{"compound": "tetragonal In2AlPSb2", "space_group": "I-4m2", "method": "PET-OMat-S (machine-learned potential)", "C44 [GPa]": 31.04, "Poisson's ratio (Voigt–Reuss–Hill average)": 0.283, "hardness (Vickers, empirical estimate) [GPa]": 3.672, "longitudinal acoustic velocity (polycrystalline average) [km/s]": 4.108, "vt (polycrystal) [km/s]": 2.260, "Debye characteristic temperature from elastic data [K]": 239.1}
{"compound": "cubic BaZn", "space_group": "Pm-3m", "method": "PBEsol", "C44 [GPa]": 21.55, "Poisson's ratio (Voigt–Reuss–Hill average)": 0.200, "longitudinal acoustic velocity (polycrystalline average) [km/s]": 3.057, "vt (polycrystal) [km/s]": 1.872, "Debye characteristic temperature from elastic data [K]": 194.6}
{"compound": "rhombohedral Al2PN", "space_group": "R3m", "method": "PET-OMAD-S (machine-learned potential)", "C44 [GPa]": 52.73, "Poisson's ratio (Voigt–Reuss–Hill average)": 0.284, "hardness (Vickers, empirical estimate) [GPa]": 8.729, "longitudinal acoustic velocity (polycrystalline average) [km/s]": 8.355, "vt (polycrystal) [km/s]": 4.587, "Debye characteristic temperature from elastic data [K]": 618.0}
{"compound": "rock-salt MgS", "space_group": "Fm-3m", "method": "PBEsol", "C44 [GPa]": 54.44, "Poisson's ratio (Voigt–Reuss–Hill average)": 0.217, "longitudinal acoustic velocity (polycrystalline average) [km/s]": 7.523, "vt (polycrystal) [km/s]": 4.524, "Debye characteristic temperature from elastic data [K]": 575.4}
{"compound": "tetragonal In2AlAs3", "space_group": "I-4m2", "method": "PET-OMAD-S (machine-learned potential)", "C44 [GPa]": 36.66, "Poisson's ratio (Voigt–Reuss–Hill average)": 0.294, "hardness (Vickers, empirical estimate) [GPa]": 4.142, "longitudinal acoustic velocity (polycrystalline average) [km/s]": 4.314, "vt (polycrystal) [km/s]": 2.328, "Debye characteristic temperature from elastic data [K]": 260.1}
{"compound": "2H-ScCuO2", "method": "PET-OMAD-S (machine-learned potential)", "C44 [GPa]": 6.31, "Poisson's ratio (Voigt–Reuss–Hill average)": 0.399, "longitudinal acoustic velocity (polycrystalline average) [km/s]": 6.298, "vt (polycrystal) [km/s]": 2.587, "Debye characteristic temperature from elastic data [K]": 375.1}
{"compound": "trigonal ScInAlN3", "space_group": "P3m1", "method": "PET-MAD-S 1.6 (machine-learned potential)", "C44 [GPa]": 123.5, "Poisson's ratio (Voigt–Reuss–Hill average)": 0.244, "longitudinal acoustic velocity (polycrystalline average) [km/s]": 8.185, "vt (polycrystal) [km/s]": 4.765, "Debye characteristic temperature from elastic data [K]": 714.3}
{"compound": "trigonal RuIr", "space_group": "P-3m1", "method": "PET-OMAD-S (machine-learned potential)", "C44 [GPa]": 154.7, "Poisson's ratio (Voigt–Reuss–Hill average)": 0.268, "longitudinal acoustic velocity (polycrystalline average) [km/s]": 5.812, "vt (polycrystal) [km/s]": 3.273, "Debye characteristic temperature from elastic data [K]": 453.5}
{"compound": "tetragonal TiNbRu2", "space_group": "P4/mmm", "method": "SevenNet-l3i5 (machine-learned potential)", "C44 [GPa]": 55.93, "Poisson's ratio (Voigt–Reuss–Hill average)": 0.412, "longitudinal acoustic velocity (polycrystalline average) [km/s]": 5.633, "vt (polycrystal) [km/s]": 2.176, "Debye characteristic temperature from elastic data [K]": 295.6}
{"compound": "rock-salt LaSe", "space_group": "Fm-3m", "method": "PBEsol", "C44 [GPa]": 16.62, "ħω_p (directional average) [eV]": 5.502, "⟨ρλ⟩ (orientational average) [10⁻¹⁶ Ω m²]": 11.72, "Poisson's ratio (Voigt–Reuss–Hill average)": 0.304, "longitudinal acoustic velocity (polycrystalline average) [km/s]": 4.328, "vt (polycrystal) [km/s]": 2.295}
{"compound": "face-centered cubic Zr", "method": "PBEsol", "C44 [GPa]": 49.00, "Poisson's ratio (Voigt–Reuss–Hill average)": 0.351, "longitudinal acoustic velocity (polycrystalline average) [km/s]": 4.505, "vt (polycrystal) [km/s]": 2.159, "Debye characteristic temperature from elastic data [K]": 256.9, "lab value": "Zr (P63/mmc): Poisson's ratio = 0.33 (298 K, crystal bar), longitudinal speed of sound = 4.7 km/s, transverse speed of sound = 2.361 km/s (polycrystal, ultrasonic interferometry); Zr (phase not stated): Debye temperature = 290 K (calorimetric, from low-temperature specific heat, critically selected value)"}
{"compound": "α-quartz-type BeF2", "method": "PET-OMAD-S (machine-learned potential)", "C44 [GPa]": 29.45, "Poisson's ratio (Voigt–Reuss–Hill average)": 0.083, "longitudinal acoustic velocity (polycrystalline average) [km/s]": 4.602, "vt (polycrystal) [km/s]": 3.103, "Debye characteristic temperature from elastic data [K]": 448.7, "lab value": "BeF2 (amorphous): Poisson's ratio = 0.147 (298 K), Debye temperature = 390 K (low-temperature limit)"}
{"compound": "zinc-blende GaP", "space_group": "F-43m", "method": "PBEsol", "C44 [GPa]": 67.36, "Poisson's ratio (Voigt–Reuss–Hill average)": 0.242, "hardness (Vickers, empirical estimate) [GPa]": 8.008, "longitudinal acoustic velocity (polycrystalline average) [km/s]": 6.119, "vt (polycrystal) [km/s]": 3.571, "Debye characteristic temperature from elastic data [K]": 433.6, "lab value": "C44 = 70.33 GPa (single crystal, 300 K), Poisson's ratio = 0.31 (single crystal), Vickers hardness = 940 kgf/mm² (sphalerite, 50 g load, square pyramid), longitudinal speed of sound = 6.33 km/s, transverse speed of sound = 3.75 km/s, Debye temperature = 446 K (sphalerite)"}
{"compound": "tetragonal TiSiO4", "space_group": "I-4m2", "method": "PET-OMat-S (machine-learned potential)", "C44 [GPa]": 85.36, "Poisson's ratio (Voigt–Reuss–Hill average)": 0.310, "longitudinal acoustic velocity (polycrystalline average) [km/s]": 9.268, "vt (polycrystal) [km/s]": 4.865, "Debye characteristic temperature from elastic data [K]": 743.4}
{"compound": "rhombohedral ScAlN2", "space_group": "R-3m", "method": "PET-OMAD-S (machine-learned potential)", "C44 [GPa]": 129.4, "Poisson's ratio (Voigt–Reuss–Hill average)": 0.232, "longitudinal acoustic velocity (polycrystalline average) [km/s]": 9.950, "vt (polycrystal) [km/s]": 5.881, "Debye characteristic temperature from elastic data [K]": 908.7}
{"compound": "AlGaN2", "space_group": "I-42d", "method": "PET-OMAD-S (machine-learned potential)", "C44 [GPa]": 150.7, "Poisson's ratio (Voigt–Reuss–Hill average)": 0.261, "hardness (Vickers, empirical estimate) [GPa]": 16.11, "longitudinal acoustic velocity (polycrystalline average) [km/s]": 8.347, "vt (polycrystal) [km/s]": 4.746, "Debye characteristic temperature from elastic data [K]": 707.8}
{"compound": "cubic CdAu3", "space_group": "Pm-3m", "method": "PBEsol", "C44 [GPa]": 33.78, "Poisson's ratio (Voigt–Reuss–Hill average)": 0.424, "longitudinal acoustic velocity (polycrystalline average) [km/s]": 3.277, "vt (polycrystal) [km/s]": 1.192, "Debye characteristic temperature from elastic data [K]": 155.2}
{"compound": "rock-salt LaS", "method": "PBEsol+D3(BJ)", "C44 [GPa]": 23.01, "ħω_p (directional average) [eV]": 6.093, "⟨ρλ⟩ (orientational average) [10⁻¹⁶ Ω m²]": 10.68, "Poisson's ratio (Voigt–Reuss–Hill average)": 0.296, "longitudinal acoustic velocity (polycrystalline average) [km/s]": 5.171, "vt (polycrystal) [km/s]": 2.784}
{"compound": "trigonal In2ScN3", "space_group": "P-3m1", "method": "MACE-MPA-0 (machine-learned potential)", "C44 [GPa]": 77.75, "Poisson's ratio (Voigt–Reuss–Hill average)": 0.258, "longitudinal acoustic velocity (polycrystalline average) [km/s]": 6.412, "vt (polycrystal) [km/s]": 3.663, "Debye characteristic temperature from elastic data [K]": 522.2}
{"compound": "GaBP2", "space_group": "P-4m2", "method": "LDA", "C44 [GPa]": 100.4, "Poisson's ratio (Voigt–Reuss–Hill average)": 0.225, "hardness (Vickers, empirical estimate) [GPa]": 12.63, "longitudinal acoustic velocity (polycrystalline average) [km/s]": 7.828, "vt (polycrystal) [km/s]": 4.662, "Debye characteristic temperature from elastic data [K]": 617.9}
{"compound": "BN", "space_group": "F-43m", "system": "at 2 GPa", "method": "PBEsol", "C44 [GPa]": 461.8, "Poisson's ratio (Voigt–Reuss–Hill average)": 0.126, "longitudinal acoustic velocity (polycrystalline average) [km/s]": 16.10, "vt (polycrystal) [km/s]": 10.54, "Debye characteristic temperature from elastic data [K]": 1909, "lab value": "BN (F-43m) at ambient pressure: C44 = 480 GPa; BN (cubic, F-43m) at ambient pressure: Poisson's ratio = 0.12; BN (cubic, zinc blende, F-43m) at ambient pressure: Debye temperature = 1730 K; BN (zinc blende, F-43m) at ambient pressure: longitudinal speed of sound = 16000 m/s (orientational average, inelastic X-ray scattering), transverse speed of sound = 11200 m/s (orientational average, inelastic X-ray scattering)"}
{"compound": "trigonal Hf2NbC2N", "space_group": "P3m1", "method": "PET-OMAD-S (machine-learned potential)", "C44 [GPa]": 193.4, "Poisson's ratio (Voigt–Reuss–Hill average)": 0.231, "longitudinal acoustic velocity (polycrystalline average) [km/s]": 6.377, "vt (polycrystal) [km/s]": 3.773, "Debye characteristic temperature from elastic data [K]": 550.0}
{"compound": "tetragonal NiCu2Al3", "space_group": "P4/mmm", "method": "PET-OMAD-S (machine-learned potential)", "C44 [GPa]": 85.02, "Poisson's ratio (Voigt–Reuss–Hill average)": 0.379}
{"compound": "rock-salt KBr", "space_group": "Fm-3m", "method": "PBEsol", "C44 [GPa]": 5.00, "Poisson's ratio (Voigt–Reuss–Hill average)": 0.276, "longitudinal acoustic velocity (polycrystalline average) [km/s]": 3.070, "vt (polycrystal) [km/s]": 1.707, "Debye characteristic temperature from elastic data [K]": 172.6, "lab value": "C44 = 5.15 GPa (rocksalt), Poisson's ratio = 0.3 (rocksalt), longitudinal speed of sound = 3.08 km/s (at 298 K), transverse speed of sound = 1.695 km/s (isotropic speed), Debye temperature = 180 K (calorimetric)"}
{"compound": "B2 LuZn", "method": "PBEsol", "C44 [GPa]": 58.94, "Poisson's ratio (Voigt–Reuss–Hill average)": 0.265, "longitudinal acoustic velocity (polycrystalline average) [km/s]": 3.647, "vt (polycrystal) [km/s]": 2.062, "Debye characteristic temperature from elastic data [K]": 250.4}
{"compound": "GaAl2P2As", "space_group": "I-4m2", "method": "PET-OMAD-S (machine-learned potential)", "C44 [GPa]": 52.34, "Poisson's ratio (Voigt–Reuss–Hill average)": 0.274, "hardness (Vickers, empirical estimate) [GPa]": 6.104, "longitudinal acoustic velocity (polycrystalline average) [km/s]": 6.173, "vt (polycrystal) [km/s]": 3.442, "Debye characteristic temperature from elastic data [K]": 412.7}
{"compound": "cubic Fe", "space_group": "Fm-3m", "method": "PBEsol", "remark": "doubtful", "C44 [GPa]": 266.0, "Poisson's ratio (Voigt–Reuss–Hill average)": 0.253, "longitudinal acoustic velocity (polycrystalline average) [km/s]": 7.798, "vt (polycrystal) [km/s]": 4.487, "Debye characteristic temperature from elastic data [K]": 691.9, "lab value": "Fe (Im-3m): Poisson's ratio = 0.291 (isotropic-solid value), longitudinal speed of sound = 5950 m/s (298 K, electrolytic iron), Debye temperature = 467 K (bulk Fe, approximate value); Fe (cubic): transverse speed of sound = 3.23 km/s (0 K)"}
{"compound": "trigonal Ti4Mo2CN", "space_group": "P-3m1", "method": "SevenNet-0 (machine-learned potential)", "remark": "doubtful: it relaxed to a cell whose proportions differ from the given one's by over 8%", "C44 [GPa]": 41.11, "Poisson's ratio (Voigt–Reuss–Hill average)": 0.367, "longitudinal acoustic velocity (polycrystalline average) [km/s]": 6.755, "vt (polycrystal) [km/s]": 3.097, "Debye characteristic temperature from elastic data [K]": 436.6}
{"compound": "cubic AuGa2", "space_group": "Fm-3m", "method": "revPBE", "C44 [GPa]": 23.25, "Poisson's ratio (Voigt–Reuss–Hill average)": 0.385, "longitudinal acoustic velocity (polycrystalline average) [km/s]": 3.146, "vt (polycrystal) [km/s]": 1.362, "Debye characteristic temperature from elastic data [K]": 167.0, "lab value": "Debye temperature = 196 K (fluorite)"}
{"compound": "AlB2N2P", "space_group": "P3m1", "system": "-1% biaxial strain in the (0001) plane", "method": "PBEsol", "C44 [GPa]": 76.00, "E_strain [meV per atom]": 2.923, "mean in-plane normal stress in the tension-positive convention [GPa]": -4.782, "Poisson's ratio (Voigt–Reuss–Hill average)": 0.286, "longitudinal acoustic velocity (polycrystalline average) [km/s]": 10.54, "vt (polycrystal) [km/s]": 5.773}
{"compound": "tetragonal GaAlP2", "space_group": "P-4m2", "method": "PET-OMAD-S (machine-learned potential)", "C44 [GPa]": 56.60, "Poisson's ratio (Voigt–Reuss–Hill average)": 0.271, "hardness (Vickers, empirical estimate) [GPa]": 6.574, "longitudinal acoustic velocity (polycrystalline average) [km/s]": 6.531, "vt (polycrystal) [km/s]": 3.662, "Debye characteristic temperature from elastic data [K]": 444.9}
{"compound": "rock-salt ZrN", "system": "at a pressure of 10 GPa", "method": "PBEsol", "C44 [GPa]": 123.3, "Poisson's ratio (Voigt–Reuss–Hill average)": 0.268, "longitudinal acoustic velocity (polycrystalline average) [km/s]": 8.406, "vt (polycrystal) [km/s]": 4.732, "Debye characteristic temperature from elastic data [K]": 696.3, "lab value": "ZrN (Fm-3m) at ambient pressure: Poisson's ratio = 0.25, Debye temperature = 515 K (calorimetric, heat capacity); ZrN (rock salt, Fm-3m) at ambient pressure: C44 = 138 GPa"}